Calculated properties

V6NiP in No. 147 by HISS => density of states within about 0.4 eV of the Fermi level 0.625 states/eV per atom
Li5MnPt6 in Immm, spins ferromagnetic by r2SCAN => density of states within about 0.4 eV of the Fermi level 0.396 states/eV per atom, spin polarisation near the Fermi level 17.70 %, largest spin moment on one atom 3.841 μB
Al6N3P2As in No. 25, at 8 GPa by r2SCAN => density of states within about 0.4 eV of the Fermi level 0.101 states/eV per atom
La2BiTe in No. 67, -0.75% biaxial strain in the (001) plane by BEEF-vdW => density of states within about 0.4 eV of the Fermi level 0.698 states/eV per atom
Cu6ZnO8 in No. 225, -1% uniaxial strain along [111] by PBEsol => density of states within about 0.4 eV of the Fermi level 0.472 states/eV per atom, energy relative to the unstrained cell 0.352 meV/atom, uniaxial stress, positive in tension -0.860 GPa
GdCoPbSi2 in No. 39 by r2SCAN => density of states within about 0.4 eV of the Fermi level 0.373 states/eV per atom, spin polarisation near the Fermi level -0.26 %, largest spin moment on one atom 6.796 μB
PdPt3Si4 in No. 2, -3% uniaxial strain along [100] by r2SCAN => density of states within about 0.4 eV of the Fermi level 0.237 states/eV per atom, energy relative to the unstrained cell 8.746 meV/atom, uniaxial stress, positive in tension -6.355 GPa
Mg2GdPt9 in No. 166, on the lattice of Mg2GdNi9 by PBEsol => density of states within about 0.4 eV of the Fermi level 0.493 states/eV per atom, spin polarisation near the Fermi level -1.40 %, largest spin moment on one atom 6.734 μB
PuAl3 in No. 166, +2.4% uniaxial strain along [11-20] by PBEsol (remark: not the ground state) => density of states within about 0.4 eV of the Fermi level 1.680 states/eV per atom, spin polarisation near the Fermi level 72.29 %, largest spin moment on one atom 4.807 μB, energy relative to the unstrained cell 3.574 meV/atom, uniaxial stress, positive in tension 2.430 GPa
ZrPd2Si3 in I4/mmm by M11-L => density of states within about 0.4 eV of the Fermi level 0.332 states/eV per atom
Au9InSn2 in No. 187 by TPSS => density of states within about 0.4 eV of the Fermi level 0.334 states/eV per atom
CrPt5P in No. 123, spins alternating (001) planes by r²SCAN-L => density of states within about 0.4 eV of the Fermi level 0.731 states/eV per atom, largest spin moment on one atom 3.196 μB
Mg2HgO3 in No. 10 by LDA => density of states within about 0.4 eV of the Fermi level 0.133 states/eV per atom
Ba2MnTeO6 in No. 123, P4/mmm order with 33% unlike pairs by HISS => density of states within about 0.4 eV of the Fermi level 0.082 states/eV per atom, spin polarisation near the Fermi level 35.12 %, largest spin moment on one atom 3.864 μB; vs lab value: Ba2MnTeO6 (Fm-3m): ordered moment 4.34 μB (for Mn, 2.1 K, neutron powder diffraction)
CoGa2O6 in No. 58, no spin by r2SCAN => density of states within about 0.4 eV of the Fermi level 0.904 states/eV per atom, energy relative to the ferromagnetic start 686.8 meV per Co atom
Mn3Fe9NiPt2 in No. 8 by r2SCAN => density of states within about 0.4 eV of the Fermi level 0.725 states/eV per atom, spin polarisation near the Fermi level -55.76 %, largest spin moment on one atom 3.663 μB